We ran LDA on Ru2AlB2 (Cmmm) and found that its average DOS within approximately ±0.2 eV of the Fermi level is 0.338 states/eV per atom.
We ran OFR2 on PbSiGe2 (Amm2) (-1.6% uniaxial deformation along [100]) and found that its average DOS within approximately ±0.2 eV of the Fermi level is 0.084 states/eV per atom.
When Ag7Cu (P4/mmm) (-1% (110) biaxial strain) is calculated with mBEEF, the average DOS within approximately ±0.2 eV of the Fermi level is 0.265 states/eV per atom.
We ran PBEsol on CsTcF6 (R-3m) (-3% (0001) biaxial strain) (remark: doubtful: the average over energy may be far from the value at the Fermi level itself, and can even change the other way) and found that its average DOS within approximately ±0.2 eV of the Fermi level is 1.854 states/eV per atom.
We ran LDA on Ba2CoKN (P4/mmm) and found that its average DOS within approximately ±0.2 eV of the Fermi level is 0.692 states/eV per atom.
We ran HSE06 on BaSbTe2F (P4/mmm) and found that its average DOS within approximately ±0.2 eV of the Fermi level is 0.045 states/eV per atom.
We ran PBEsol on In4GaP4Bi (R3m) (-3% biaxial strain in the (0001) plane, other dimensions held) and found that its average DOS within approximately ±0.2 eV of the Fermi level is 0.181 states/eV per atom, its E(ε) − E(0) is 20.90 meV atom⁻¹ and its average in-plane stress (σxx + σyy)/2 (tensile > 0) is -4.452 GPa.
When TiCo2Al5 (P2/m) is calculated with r²SCAN, the average DOS within approximately ±0.2 eV of the Fermi level is 0.532 states/eV per atom.
We ran r²SCAN on Ni3Co (P63/mmc) and found that its average DOS within approximately ±0.2 eV of the Fermi level is 1.269 states/eV per atom, its spin polarization around the Fermi energy is -78.78 %, its largest local magnetic moment (spin contribution) is 2.073 μ_B and its orbital magnetic moment μL of the most magnetic species is 0.061 μ_B. When Ni3Co (alloy, Fm-3m) is measured, the ordered moment is 1.9 μB (for Co, neutron diffuse scattering).
We ran LDA on CoNiP (P4/nmm) (+1.5% (100) biaxial strain) (remark: doubtful: the average over energy may be far from the value at the Fermi level itself, and can even change the other way) and found that its average DOS within approximately ±0.2 eV of the Fermi level is 0.224 states/eV per atom.
When Zr2TiRh3 (Immm) (+4.5% uniaxial deformation along [001]) is calculated with PBEsol, the average DOS within approximately ±0.2 eV of the Fermi level is 0.425 states/eV per atom, the E(ε) − E(0) is 17.17 meV atom⁻¹ and the uniaxial stress σ (positive in tension) is 7.533 GPa.
We ran HSE06 on MoZrVTe6 (Cm) and found that its average DOS within approximately ±0.2 eV of the Fermi level is 0.240 states/eV per atom.
We ran LDA on SnPt2SSe5 (P3m1) and found that its average DOS within approximately ±0.2 eV of the Fermi level is 0.166 states/eV per atom.
When LaPb (I41/amd) is calculated with HSE06, the average DOS within approximately ±0.2 eV of the Fermi level is 0.537 states/eV per atom and the average vF is 6.196 10⁵ m/s.
We ran PBEsol on Sc6Sn2C (P-3m1) (remark: doubtful: the average over energy may be far from the value at the Fermi level itself, and can even change the other way) and found that its average DOS within approximately ±0.2 eV of the Fermi level is 1.255 states/eV per atom.
We ran vdW-DF-cx on Au4Ag2Bi3 (C2/m) and found that its average DOS within approximately ±0.2 eV of the Fermi level is 0.379 states/eV per atom.